DFT results

| Formula | Space group | Case | Method | Volume [Å³/atom] | lab value |
|---|---|---|---|---|---|
| zinc-blende GaN | F-43m | at 4 GPa | DFT-PBE | 11.5 | GaN (P63mc) at ambient pressure: volume 11.52 Å³/atom (diffraction) |
| intermetallic CeAuSn | #186 | uniaxial strain ε = +1% along [0001] | DFT-PBEsol | 24.1 | unstrained CeAuSn (P63mc): volume 24.89 Å³/atom (diffraction) |